orthorhombic CePt (Cmcm)
functional: revPBE+D3
atomic volume: 22.4 Å^3/atom
experiment: volume 23.78 Å³/atom (diffraction)

CsCl-type ScIr
functional: AM05
magnetic moment per atom: 0.00 μB per atom

pyrite-type osmium disulfide (Pa3̄)
functional: r2SCAN+D4
atomic volume: 14.8 Å^3/atom
experiment: volume 14.79 Å³/atom (diffraction)

orthorhombic LGSe (Pna2₁), using the r²SCAN-relaxed structure
functional: HSE06
calculated smallest valence-to-conduction band separation at the same k-point: 3.21 eV
experiment: band gap 3.13 eV (295 K, optical transmittance)